First-principles data

Calculations on CS2 in Pa-3 (P = 1.5 GPa) with r2SCAN+D3(BJ) yield a ρ_calc of 1.828 g/cm³, a mean distance to the closest neighbouring atom of 1.549 Å and a minimum nearest-neighbour distance for C of 1.549 Å. Experimentally, CS2 (phase not stated) at ambient pressure has a density of 1.5539 g/cm³ (157.5 K).
Calculations on GeH8 in I-4m2 (P = 1 GPa) with HSE06+D3 yield a ρ_calc of 1.443 g/cm³, a mean distance to the closest neighbouring atom of 1.177 Å and a mean Ge-site bond distance (CN = 4) of 1.522 Å.
Calculations on Ca3RhCu in P2_1/m with r²SCAN yield a ρ_calc of 3.856 g/cm³, a mean distance to the closest neighbouring atom of 2.828 Å, a cell length a of 7.757 Å, a unit cell dimension b of 4.257 Å, a unit cell dimension c of 8.145 Å and a cell angle beta (conventional cell) of 113.3 °.
Calculations on MgCdZn4O6 in P3m1 with HSE06 yield a ρ_calc of 5.398 g/cm³, a mean distance to the closest neighbouring atom of 1.988 Å, a cell length a of 3.283 Å, a unit cell dimension c of 16.28 Å and a mean O-site bond distance (CN = 4) of 2.022 Å.
With HSE06, we obtain for Y2ScGaN4 in Fmmm a ρ_calc of 5.780 g/cm³, a mean distance to the closest neighbouring atom of 2.258 Å, a cell length a of 6.545 Å, a unit cell dimension b of 9.437 Å and a unit cell dimension c of 12.97 Å.
With r²SCAN, we obtain for NbAs2 in C2/m (started as C2) a ρ_calc of 7.387 g/cm³, a mean distance to the closest neighbouring atom of 2.609 Å, a cell length a of 9.371 Å, a unit cell dimension b of 3.415 Å, a unit cell dimension c of 7.836 Å and a cell angle beta (conventional cell) of 119.5 °. Experiment gives it a density of 7.41 g/cm³ (monoclinic) and a = 9.354, b = 3.381, c = 7.799 Å (on the paper's own axes).
Calculations on UCoP2 in I4/mmm with PBEsol yield a ρ_calc of 9.918 g/cm³, a mean distance to the closest neighbouring atom of 2.462 Å, a cell length a of 3.724 Å, a unit cell dimension c of 17.33 Å and a mean Co-site bond distance (CN = 8) of 2.439 Å.
With HSE06, we obtain for Na2H4InO4I in P4/nmm a ρ_calc of 3.329 g/cm³, a mean distance to the closest neighbouring atom of 1.450 Å, a cell length a of 8.068 Å, a unit cell dimension c of 5.453 Å and a mean I-site bond distance (CN = 4) of 2.614 Å.
Calculations on NaInSe2 in R-3m with PBEsol yield a ρ_calc of 5.153 g/cm³, a mean distance to the closest neighbouring atom of 2.824 Å, a cell length a of 3.973 Å, a unit cell dimension c of 20.91 Å and a mean Se-site bond distance (CN = 6) of 2.885 Å. In the lab, NaInSe2 (R-3m) shows a = 3.972, c = 20.89 Å (CsCl2I type).
Calculations on SiC2O4 in C2/c with r2SCAN+rVV10 yield a ρ_calc of 2.180 g/cm³, a mean distance to the closest neighbouring atom of 1.336 Å, a cell length a of 10.59 Å, a unit cell dimension b of 4.857 Å, a unit cell dimension c of 8.584 Å and a cell angle beta (conventional cell) of 126.8 °.
With r²SCAN, we obtain for CrCo5 in P-62m (remark: doubtful) a ρ_calc of 8.743 g/cm³, a mean distance to the closest neighbouring atom of 2.463 Å, a cell length a of 4.363 Å, a unit cell dimension c of 3.994 Å and a mean Co-site bond distance (CN = 12) of 2.492 Å.
Calculations on Ca2AlGaN2 in P4mm with r²SCAN yield a ρ_calc of 3.563 g/cm³, a mean distance to the closest neighbouring atom of 2.028 Å, a cell length a of 3.549 Å, a unit cell dimension c of 7.582 Å and a first-shell ⟨d⟩ at the Al site of 1.791 Å.
Calculations on RuCuPtAl in F-43m with PBEsol yield a ρ_calc of 11.73 g/cm³, a mean distance to the closest neighbouring atom of 2.610 Å, a cell length a of 6.028 Å and a mean Cu-site bond distance (CN = 8) of 2.610 Å.
Calculations on Zr2Ru3PtSi2Ge in Amm2 with r²SCAN yield a ρ_calc of 9.690 g/cm³, a mean distance to the closest neighbouring atom of 2.514 Å, a cell length a of 3.905 Å, a unit cell dimension b of 10.68 Å, a unit cell dimension c of 6.649 Å and a mean Pt-site bond distance (CN = 7) of 2.692 Å.
With r²SCAN, we obtain for CsMg2Be2As3 in Pmmm a ρ_calc of 3.784 g/cm³, a mean distance to the closest neighbouring atom of 2.597 Å, a cell length a of 3.981 Å, a unit cell dimension b of 4.355 Å, a unit cell dimension c of 10.74 Å and a mean Be-site bond distance (CN = 8) of 2.750 Å.
Calculations on BaCa2ZnSi2O8 in P-3m1 with r²SCAN yield a ρ_calc of 4.420 g/cm³, a mean distance to the closest neighbouring atom of 1.824 Å, a cell length a of 5.461 Å, a unit cell dimension c of 6.794 Å and a mean Zn-site bond distance (CN = 6) of 2.065 Å.
With HSE06+D3, we obtain for C5H8S3 in C2/c a ρ_calc of 1.403 g/cm³, a mean distance to the closest neighbouring atom of 1.238 Å, a cell length a of 11.61 Å, a unit cell dimension b of 7.744 Å, a unit cell dimension c of 9.099 Å and a cell angle beta (conventional cell) of 108.0 °.
Calculations on YFeTl5 in I4/mmm with PBEsol yield a ρ_calc of 11.64 g/cm³, a mean distance to the closest neighbouring atom of 2.923 Å, a cell length a of 6.599 Å, a unit cell dimension c of 15.29 Å and a first-shell ⟨d⟩ at the Tl site of 3.199 Å.
Calculations on Ti2MnFe in P4/mmm (ordering with P4/mmm symmetry, 67% of pairs unlike) with PBEsol yield a ρ_calc of 6.849 g/cm³ and a mean distance to the closest neighbouring atom of 2.533 Å.
Calculations on K5AgO2Te in P4/mmm with HSE06 yield a ρ_calc of 2.828 g/cm³, a mean distance to the closest neighbouring atom of 2.571 Å, a cell length a of 5.378 Å, a unit cell dimension c of 9.399 Å and a mean Te-site bond distance (CN = 12) of 3.668 Å.
Calculations on LaNi3PtAl6 in Amm2 with r²SCAN yield a ρ_calc of 6.543 g/cm³, a mean distance to the closest neighbouring atom of 2.522 Å, a cell length a of 3.979 Å, a unit cell dimension b of 7.023 Å, a unit cell dimension c of 12.21 Å and a first-shell ⟨d⟩ at the Al site of 2.706 Å.
With r²SCAN, we obtain for PbCdS2 in P3m1 a ρ_calc of 5.318 g/cm³, a mean distance to the closest neighbouring atom of 2.617 Å, a cell length a of 4.197 Å, a unit cell dimension c of 7.854 Å and a first-shell ⟨d⟩ at the S site of 2.649 Å.
With r²SCAN, we obtain for ScTaCoZn in P4mm (remark: doubtful: the cells may be in different spin or electronic states, so their differences needn't come from the stated change) a ρ_calc of 9.177 g/cm³, a mean distance to the closest neighbouring atom of 2.671 Å, a cell length a of 3.127 Å, a unit cell dimension c of 6.483 Å and a mean Ta-site bond distance (CN = 13) of 2.828 Å.
Calculations on Sn2HgZnS4 in Cm with HSE06 yield a ρ_calc of 5.313 g/cm³, a mean distance to the closest neighbouring atom of 2.502 Å, a cell length a of 15.73 Å, a unit cell dimension b of 3.998 Å, a unit cell dimension c of 6.998 Å and a cell angle beta (conventional cell) of 116.2 °.